Computed values

Calculations on Al<sub>8</sub>CaY (Cmmm, orthorhombic) (+1.2% uniaxial strain along [010]) with DFT-PBE yield a volume of 20.5 Å3/atom.
With SevenNet-l3i5 (machine-learned potential), we obtain for CoMnNi<sub>3</sub>Pd<sub>3</sub> (P-4m2, tetragonal) (+1% uniaxial strain along [001]) a volume of 13.0 Å3/atom.
Calculations on BiSbSe<sub>3</sub> (R3m, rhombohedral) (-0.5% biaxial strain in the (0001) plane) with PET-OMAD-S+D3(BJ) (machine-learned potential) yield a volume of 25.6 Å3/atom.
With DFT-PBEsol, we obtain for red copper oxide (Cu<sub>2</sub>O) (Pn-3m, cubic) a volume of 12.8 Å3/atom. When it is measured, the volume is 12.96 Å³/atom (diffraction).
Calculations on BaSrTi2O6 (Fm-3m) (+0.5% uniaxial strain along [110]) with rigid-ion Morse (force field) yield a volume of 12.5 Å3/atom.
Calculations on GeHf<sub>2</sub>SiTe<sub>2</sub> (P-4m2, tetragonal) with DFT-r2SCAN (remark: doubtful: it relaxed to a cell whose proportions differ from the given one's by over 8%) yield a volume of 23.2 Å3/atom.
With EAM (force field), we obtain for CoFePt<sub>2</sub> (R3m, rhombohedral) a volume of 13.1 Å3/atom.
Calculations on La2FeAlO6 (Fm-3m) (at 7.5 GPa) with r2SCAN+rVV10 yield a volume of 11.0 Å3/atom.
Calculations on ε-tantalum(III) nitride (P-62m, hexagonal) with DFT-PBE yield a volume of 11.5 Å3/atom. In the lab, it shows a volume of 11.34 Å³/atom (diffraction).
Calculations on CN<sub>5</sub>NbTa<sub>4</sub>W (Pm, monoclinic) (+0.75% uniaxial strain along [010]) with DFT-PBE yield a volume of 11.6 Å3/atom.
Calculations on AsBrNa<sub>4</sub> (I4/mmm, tetragonal) with SCAN yield a volume of 28.1 Å3/atom.
Calculations on B2 CoGa (Pm-3m, cubic) (-1.6% uniaxial strain along [111]) with DFT-PBE yield a volume of 11.9 Å3/atom. Experimentally, unstrained CoGa (Pm-3m) has a volume of 11.92 Å³/atom (diffraction).